With GW (G0W0@PBE), we obtain for NaCl a calculated E_g (direct) of 8.177 eV. Experimentally, it has a band gap of 8.5 eV (rock-salt, approximate).
Calculations on MoWS2Se2 [P3m1] (-1.5% isotropic strain within the (0001) plane) with PBE+D3(BJ) yield a calculated E_g (direct) of 1.626 eV. In the lab, MoWS2Se2 (alloy, P63/mmc) shows an optical gap of 1.74 eV (nanostructure, UV-Vis absorbance).
Calculations on SnZnN2 [Ima2] with DFT (PBE) yield an energy relative to the R3m ordering of -46.02 meV/atom.
Calculations on ordered Sn0.75Ge0.25O [Cm] (under 1.5 GPa pressure) with DFT (PBEsol) yield a calculated bandgap energy of 1.12 eV.
Calculations on Ti3LiS6 [P-3m1] with GFN1-xTB (tight binding) (remark: doubtful: it relaxed to a cell whose proportions differ from the given one's by over 8%) yield a mean density of states in a window of roughly ±0.2 eV centred on E_F of 1.155 states/eV per atom, a Hill shear modulus of 18.54 GPa, an isotropic Young's modulus in the Voigt–Reuss–Hill (VRH) scheme of 49.26 GPa, a C11 of 111.6 GPa, a C12 of 18.23 GPa and a C13 of 22.58 GPa.
With GFN1-xTB (tight binding), we obtain for ordered Zr0.25Ti0.75O2 [C222] a calculated E_g (direct) of 1.731 eV.
Calculations on TiZrSiGe [Pmmm] (under uniaxial strain of +1% in the [001] direction) with DFT (PBEsol) yield a mean density of states in a window of roughly ±0.2 eV centred on E_F of 0.533 states/eV per atom, a ⟨v_F⟩ of 3.787 10⁵ m/s, a strain energy E_s of 0.255 meV/atom and a uniaxial tensile stress (negative in compression) of 0.779 GPa.
With SevenNet-l3i5 (machine-learned potential), we obtain for L12 Pd3Fe [Pm-3m] (remark: without LO-TO splitting) a highest optical phonon frequency at Γ of 214 cm⁻¹.
Calculations on L10 HgPt with DFT (PBEsol) (remark: doubtful: it includes the strain energy of another functional's geometry) yield a ΔE_f of 0.01 eV per atom.
Calculations on Cs2AgSbCl6 double perovskite [Fm-3m] (+1.8% shear strain between [110] and [001]) with BLYP (remark: doubtful) yield a hole effective mass m_h* harmonically averaged over directions of 0.492 m₀.
Calculations on LiFeBiNbO6 [Pm] with WC (remark: doubtful: it includes the strain energy of another functional's geometry) yield a ΔE_f of -1.92 eV per atom.
Calculations on Ge2SbAlTe5 [P3m1] (under 1 GPa pressure) with rev-vdW-DF2 yield a cell volume per atom of 27.8 Å^3/atom.
Calculations on Ge2ZrTiO6 [I4mm] with DFT (PBE) yield a CBM effective mass of 0.43 m₀.
Calculations on B3Sb2As [Imm2] (+0.75% biaxial strain in the (001) plane) with DFT (PBEsol) yield a CBM effective mass of 0.30 m₀.
Calculations on Ga2S2Te [I41md] (+0.8% isotropic strain within the (001) plane) with DFT-LDA yield a CBM effective mass of 0.38 m₀.
Calculations on NaZnHBr2 [Pmmm] with DFT (PBEsol) yield a ΔE_f of -0.83 eV per atom.